Simulation summary

Compound & Symmetry & Case & Functional & Calculated E$_{gap}$ [eV] & experiment \\
\hline
Cu$_{2}$InAlO$_{4}$ & P2/m & -0.5% biaxial strain in the (100) plane & r2SCAN+D4 & 1.4 & - \\
Ba2TaO4 & I4/mmm & - & GGA-PBEsol & 0.0 & - \\
MgHf2Ni9 & P4/mmm & +2.4% biaxial strain in the (001) plane & GGA-PBEsol & 0.0 & - \\
LiMgLa$_{2}$Ru$_{2}$Si$_{4}$ & C222 & +3% biaxial strain in the (001) plane, other dimensions held & PBEsol+DMFT & 0.0 & - \\
tungsten disulfide (WS$_{2}$) & P$\bar{6}$m2 & +1.5% biaxial strain in the (0001) plane & HSE06+D3 & 1.5 & WS2 (P-6m2): optical gap = 1.97 eV (film, 1 layer, optical absorption edge) \\
TiIr2 & I41/amd & on the lattice of TiCo2 & TASK & 0.0 & - \\
Nb$_{7}$C$_{2}$N$_{5}$ & Immm & +2% biaxial strain in the (010) plane & LDA & 0.0 & - \\
Pb2MgSSe2 & I4mm & - & r²SCAN & 1.3 & - \\
ScHSSe & Cmc21 & +1% biaxial strain in the (010) plane & r2SCAN+D3(BJ) & 1.4 & - \\
NbNi3 & Pmmn & - & LDA & 0.0 & - \\
Al3B3N3SbP2 & P31m & -0.75% biaxial strain in the (0001) plane & GGA-PBEsol & 0.6 & - \\
HfAu$_{2}$ & I4/mmm & - & r2SCAN+SOC & 0.0 & - \\